Calculated properties

DFT-PBEsol predicts that a neutral hafnium vacancy defect in FeB-type hafnium monosilicide (calculated in a cell of 32 atoms) has a density of states within about 0.4 eV of the Fermi level of 0.360 states/eV per atom.
MACE-MPA-0 (machine-learned potential) predicts that MoW6 (R-3) has an energy of formation of 0.0 eV/atom.
PBE+D3 gives a gallium dopant on a silicon site in beta-NaFeO2-type magnesium silicon nitride (1/8 substitution) (remark: doubtful: the moment doesn't fit the electron count, so bands are partly filled on this k-mesh) a net spin moment of the cell of 0.871 μB and a largest spin moment on one atom of 0.149 μB.
DFT-PBE gives ordered AlP0.2As0.6Sb0.2(010) (Imm2) (6.1 Å thin film) a surface energy of 0.7 J/m2.
Experiment gives LiNbO3 (R3c) a formation enthalpy of -1342 kJ/mol, or -2.782 eV/atom (rhombohedral, powder, 298 K, oxide melt solution calorimetry with thermochemical cycle). DFT (LDA) predicts that rhombohedral lithium metaniobate (R3c) (remark: doubtful: it includes the strain energy of another functional's geometry) has an energy of formation of -3.0 eV/atom.
DFT-PBE predicts that MnP-type zirconium monotelluride(010) (Pnma) (3.8 Å thin film) has a mean distance to the nearest neighbour of 2.927 Å, a distance between the film's outermost nuclei of 2.850 Å and a shortest distance between two atoms of 2.927 Å.
SevenNet-l3i5 (machine-learned potential) predicts that ordered SrHf0.5Ti0.5O3 (I4/m) has a volume of 13 Å³/atom.
DFT-PBEsol predicts that Hg3SeTe2 (P3m1) has a lattice constant a of 4.528 Å, a lattice constant c of 11.08 Å, a density of 7.901 g/cm³, a mean distance to the nearest neighbour of 2.740 Å and a shortest distance between two atoms of 2.653 Å.
DFT-PBE predicts that TiCuLi2NaSe4 (P-42m) has a density of 3.391 g/cm³, a mean distance to the nearest neighbour of 2.513 Å, a lattice constant a of 6.291 Å, a lattice constant c of 5.744 Å, a mean distance from Cu to its 4 nearest neighbours of 2.477 Å and a mean distance from Li to its 4 nearest neighbours of 2.624 Å.
rigid-ion Morse (force field) gives ordered Sn0.5Si0.5O2(010) (Cmmm) (12.7 Å thin film) a surface energy of 1.9 J/m2.
DFT-PBE predicts that the (11-20) surface of BiSb3 (R3m) (8.7 Å film) (remark: doubtful: the gap is so narrow that the bands may be crossed or inverted) has a theoretical smallest direct gap of 0.226 eV.
DFT-r2SCAN gives diamond cubic elemental silicon(001) (Fd-3m) (H-terminated 17.8 Å slab) an ionization energy of 5.0 eV.